Calculated properties

In the lab, LaPb3 (Pm-3m) shows a band gap of 0 eV (a metal, no gap).
Q: What does DFT-PBEsol give for LaPb3 (R-3m)?
A: The theoretical E_gap is 0.0 eV.

Task: estimate the optB88-vdW result for monoclinic GaAl2B2N5 (Cm) ([001]–[010] shear strain: +3.6%).
Answer: theoretical E_gap 3.2 eV

Q: What does hybrid DFT (HSE06) give for trigonal BaMgAu2Si2 (P-3m1)?
A: The theoretical E_gap is 0.0 eV.

Task: estimate the B1WC result for tetragonal rubidium hexabromotitanate(IV) (Rb2TiBr6) (I4/m).
Answer: theoretical E_gap 2.6 eV

Task: estimate the DFT (r2SCAN) result for tetragonal TaMo2WN2 (P4mm).
Answer: theoretical E_gap 0.0 eV

Task: estimate the DFT (r2SCAN) result for tetragonal Cu2NiAl3 (P4/mmm).
Answer: theoretical E_gap 0.0 eV

Q: What does DFT (LDA) give for tetragonal Ba2Lu2O5 (P4/mmm) (-3% (001) biaxial strain)?
A: The theoretical E_gap is 1.9 eV.

Q: What does hybrid DFT (HSE06) give for GaAl3As2PSb (Pm) (-1% biaxial strain in the (001) plane)?
A: The theoretical E_gap is 0.9 eV.